## rhombohedral Pt2Se3 (R-3m, no. 166), under biaxial strain of -3% in the (0001) plane
BEEF-vdW results
density of states within about 0.2 eV of the Fermi level: 0.246 states/eV per atom
energy relative to the unstrained cell: 19.10 meV/atom
mean in-plane stress, positive in tension: -4.378 GPa

## trigonal CdZnS2 (P3m1, no. 156), under biaxial strain of -1% in the (0001) plane
PET-OMAD-S+D3(BJ) (machine-learned potential) results
volume: 21 Å³/atom

## orthorhombic La3Cu (Pnma, no. 62), under biaxial strain of +1.5% in the (001) plane
r2SCAN results
longest distance from Cu to its first shell of neighbours: 3.092 Å
strain normal to the (001) plane: -1.422 %

## CdHg3MgSe5 (C2221)
MACE-MPA-0 (machine-learned potential) results
volume: 30 Å³/atom

## HfTiNbGe (P4mm)
r2SCAN results
energy of formation: -0.4 eV/atom

## orthorhombic SrGeSe2 (Pmc2_1, no. 26), lattice fixed to that of SrSnSe2
r2SCAN results
mean electron mass: 0.51 m_e

## In4AsPSb2 (I-4), +2.25% shear strain between [001] and [110]
MACE-MPA-0 (machine-learned potential) results
energy relative to the unstrained cell: 1.342 meV/atom
shear stress: 0.602 GPa

## LaCuO3 (Pm-3m)
LDA (VWN) results
density of states within about 0.2 eV of the Fermi level: 0.229 states/eV per atom

## orthorhombic HMgOF (Pmn2_1, no. 31)
HSE06 results
volume: 9 Å³/atom
expt.: HMgOF (Pnma): volume = 9.10 Å³/atom (diffraction)

## rhombohedral BaSrSn2Br12 (R-3m, no. 166)
PBEsol results
energy of formation: -1.3 eV/atom

## tetragonal NiCu4S5 (I-4, no. 82)
BEEF-vdW results
volume: 18 Å³/atom

## monoclinic TiSiGe (P2/c, no. 13), -4.5% biaxial strain parallel to (010), zero out-of-plane strain
r2SCAN results
density of states within about 0.4 eV of the Fermi level: 0.337 states/eV per atom
energy relative to the unstrained cell: 69.52 meV/atom
mean in-plane stress, positive in tension: -18.48 GPa

## orthorhombic Cu3AgTiTe4 (I222, no. 23), under biaxial strain of -1.6% in the (001) plane
r2SCAN results
remark: doubtful
hole mass (harmonic mean over directions): 0.890 m_e

## monoclinic NiAgSn2 (P2_1/m, no. 11), -3% [010] uniaxial strain
HSE06 results
volume: 19 Å³/atom

## cubic KCdF3 (Pm-3m, no. 221)
PBEsol+D3(BJ) results
median energy of the optical transitions: 12.63 eV

## tetragonal Pt4In3Ge (I4/mmm, no. 139)
optPBE-vdW results
volume: 18 Å³/atom

## tetragonal CrNi4 (I4/m, no. 87)
MEAM (force field) results
volume: 11 Å³/atom

## cubic Ca2Ta2O7 (Fd-3m, no. 227)
HSE06 results
mean electron mass: 0.69 m_e

## NaInHfF6 (P312)
PBEsol results
bulk modulus: 23 GPa

## tetragonal IrAlO4 (I4_1md, no. 109)
r²SCAN+rVV10 results
density of states within about 0.4 eV of the Fermi level: 0.304 states/eV per atom

## Pb4Cd2O4BrCl3 (P1), -1.5% biaxial strain in the (010) plane
r²SCAN+rVV10+SOC results
mean electron mass: 0.50 m_e

## trigonal CoNiCl6 (P-31m, no. 162)
PBEsol+SOC results
net moment: 0.1 μB/atom

## MoCo2IrSi5 (Cm)
PBEsol results
energy of formation: -0.5 eV/atom

## trigonal NiPdAu7 (P-31m, no. 162)
MS1 results
remark: doubtful: it includes the strain energy of another functional's geometry
energy of formation: 0.0 eV/atom